Simulation summary

formula & symmetry & system & expt. & method & remark & maximum site-projected spin moment [Bohr magnetons] \\
\hline
InCo & Pm-3m & (110) surface, 13.0 Å film & - & vdW-DF-cx & - & 0.561 \\
Fe & Fm-3m, cubic & (001) facet, 10.2 Å film & - & PBEsol & doubtful & 2.555 \\
GaAl2N3 & Cm & neutral Al vacancy (site 4 of 4), 36-atom cell & - & r2SCAN & - & 0.517 \\
4H-GeC & P63mc & neutral C vacancy (site 1 of 2), under -2% of biaxial strain in the (0001) plane, 32-atom cell & - & LDA & - & 0.000 \\
FeNiHf2O6 & R3, rhombohedral & Ga_Hf (site 1 of 2), 25% Ga & - & PBEsol & - & 3.791 \\
MnZnOTe & P3m1, trigonal & (11-20) facet, 7.8 Å film & - & LDA+U & - & 4.489 \\
ordered Hf0.2Zr0.8O2 & I4/m, tetragonal & neutral V_O (next to 4 Zr), 45-atom cell & - & PBE & - & 0.103 \\
InGa2Al3N6 & P3m1, trigonal & neutral V_Al (site 3 of 3), 36-atom cell & - & PBE & - & 0.452 \\
MnBi2Te4 & - & nanosheet & - & LDA & - & 4.299 \\
ordered Hf0.75Zr0.25O2 & Pmm2, orthorhombic & vanadium dopant on a hafnium site (site 1 of 2), 1 in 6 & - & LDA & - & 0.722 \\
Rb2MnS2 & Ibam, orthorhombic & - & - & r2SCAN & - & 4.353 \\
SiGe2N4 & P21/m, monoclinic & neutral V_Ge (site 1 of 2), 28-atom cell & - & PBE & - & 0.962 \\
ordered In0.5Ga0.5AlO3 & R3, rhombohedral & Zn_Ga, 1 in 4 & - & PBE & - & 0.114 \\
RbMnSb & P4/nmm & under -1.5% of biaxial strain in the (001) plane (on the ordered crystal's own axes) & unstrained RbMnSb (P4/nmm): ordered moment 4.22 μB (powder, for Mn, 9.9 K, neutron diffraction) & SCAN & - & 4.103 \\
BiVP2Br2 & Pm, monoclinic & - & - & LDA & - & 0.000 \\
GaAl5P6 & C222, orthorhombic & neutral P_i, 24-atom cell & - & r2SCAN+D3(BJ) & - & 0.132 \\